Calculated properties

caesium silver bismuth chloride double perovskite, biaxial ε_∥ = -1.5%, (001) plane
functional: GLLB-SC
calculated VBM–CBM gap: 3.2 eV
experiment: unstrained Cs2AgBiCl6 (Fm-3m): optical gap = 2.61 eV (UV-vis absorption)

TiTaFeCo (F4̄3m), biaxial ε_∥ = -3%, (001) plane
functional: mBEEF
net magnetic moment μ: 0.5 μB per atom

neodymium copper oxide (I4/mmm)
functional: HSE06
net magnetic moment μ: 0.8 μB per atom

AlGaPbBr₆ (R3)
functional: r2SCAN+D3(BJ)
calculated lowest direct bandgap: 3.201 eV

Mo₃Ru₂Ni (P6̄m2)
functional: r²SCAN
unit-cell edge length a: 2.734 Å
lattice parameter c: 13.06 Å
density: 10.77 g/cm^3
nearest-neighbor distance averaged over all atoms: 2.670 Å

Mg₂HfTiN₄ (P1̄), P1̄ configuration
functional: PET-OMAD-S (machine-learned potential)
Debye temperature from elastic constants: 701.4 K

Cs4K2SbP (P-6m2), +2% uniaxial strain along [0001]
functional: PET-OMAD-S+D3(BJ) (machine-learned potential)
average volume per atom: 41 Å3/atom

Cr₃WTi₂C₆ (C2/m), uniaxial strain ∥ [010]: -3%
functional: BEEF-vdW
remark: doubtful
strain energy E_s: 8.973 meV atom⁻¹
uniaxial stress (+ tensile, − compressive): -10.22 GPa

GaAl₆NAs₆ (Cm), uniaxial strain ∥ [100]: -2.4%
functional: r²SCAN
electron effective mass: 0.19 mₑ

Ge₄SeTe₃ (Cm)
functional: SCAN
remark: doubtful: it includes the strain energy of another functional's geometry
ΔE_f: -0.1 eV atom⁻¹

CrRu₃ (Pm3̄m)
functional: r²SCAN
density: 11.23 g/cm^3
nearest-neighbor distance averaged over all atoms: 2.648 Å
unit-cell edge length a: 3.745 Å
average distance from the Ru site to its 12 nearest neighbors: 2.648 Å

beta-HgS (F-43m), +1.2% uniaxial strain along [110]
functional: HLE16
threshold energy for strong absorption (10 per micrometer): 2.033 eV
R(589 nm): 22.79 %
refractive index at 589 nm: 2.722
extinction coefficient at 589 nm: 0.499
refractive index at 193 nm: 1.512
extinction coefficient at 193 nm: 0.039
experiment: unstrained HgS (F-43m): refractive index = 3.37 (at 589 nm, cation coordination 4, mean if anisotropic)

Pd8Mn (I4/mmm)
functional: AM05
calculated VBM–CBM gap: 0.0 eV

Ti₂WAl₂ (C2/m), biaxial ε_∥ = -1.2%, (001) plane
functional: PBEsol
N(E) within ~0.2 eV of E_F: 0.659 states/eV per atom
strain energy E_s: 4.254 meV atom⁻¹
mean in-plane stress σ_∥ (positive = tensile): -3.813 GPa

Nb₂WRe₅ (Imm2)
functional: HSE06
remark: doubtful: it includes the strain energy of another functional's geometry
ΔE_f: -0.1 eV atom⁻¹

MnGa₂Al₆ (P6̄2m), P6̄2m site ordering, fraction of unlike pairs = 0%
functional: PBEsol
average volume per atom: 15 Å3/atom

Mn₃Zn₁₁ (Immm), biaxial ε_∥ = -1%, (001) plane
functional: PBEsol
calculated VBM–CBM gap: 0.0 eV

BaPbHgO₂Br₂ (Cm)
functional: MACE-MPA-0+D3(BJ) (machine-learned potential)
remark: without LO-TO splitting
highest optical phonon frequency at Γ: 521 cm-1

CBrN (Pmmn), at 1.5 GPa
functional: DD-r2SCANH
calculated VBM–CBM gap: 8.0 eV

cubic Ti₃Sb, biaxial ε_∥ = -0.8%, (001) plane
functional: PET-OMat-S (machine-learned potential)
strain energy E_s: 1.229 meV atom⁻¹
mean in-plane stress σ_∥ (positive = tensile): -1.423 GPa

Ce2Se2BrCl (P-4m2), +2% uniaxial strain along [001], other dimensions held
functional: PBEsol
spin polarization P close to the Fermi level: 98.08 %
largest on-site spin moment: 0.945 Bohr magnetons
strain energy E_s: 3.645 meV atom⁻¹
uniaxial stress (+ tensile, − compressive): 2.542 GPa

CsHgScCl₆ (P312)
functional: PET-OMat-S (machine-learned potential)
remark: without LO-TO splitting
highest optical phonon frequency at Γ: 282 cm-1

Ir₇In (Fm3̄m)
functional: MACE-MPA-0 (machine-learned potential)
bulk modulus K: 334 GPa

SrMoS₃ (Pm3̄m), P = 1.5 GPa
functional: HSE03
average volume per atom: 21 Å3/atom

SnPtS₂Se₂ (Pm)
functional: MACE-MPA-0+D3(BJ) (machine-learned potential)
remark: doubtful: it relaxed to a cell whose proportions differ from the given one's by over 8%; without LO-TO splitting
highest optical phonon frequency at Γ: 337 cm-1

LuAgS₂ (I4₁md)
functional: WC
calculated VBM–CBM gap: 0.7 eV

HgZn₃S₂Te₂ (R3m)
functional: PBEsol
average volume per atom: 25 Å3/atom

RbAlAsH (P63mc)
functional: MACE-MPA-0+D3(BJ) (machine-learned potential)
ΔE_f: -0.5 eV atom⁻¹

Sc₃Pt₄Zn₂ (C2/m)
functional: r2SCAN+rVV10
average volume per atom: 17 Å3/atom

C₆H₁₂N₂S₄ (P1̄), P = 2 GPa
functional: HSE06+D3(BJ)
remark: doubtful
electron effective mass: 0.56 mₑ

Na3Ca3Sb2Bi (P-62m)
functional: SCAN+rVV10
calculated VBM–CBM gap: 1.0 eV

cubic CsPbCl3 (Pm-3m), +1% uniaxial strain along [110]
functional: r²SCAN
strain energy E_s: 0.155 meV atom⁻¹
uniaxial stress (+ tensile, − compressive): 0.185 GPa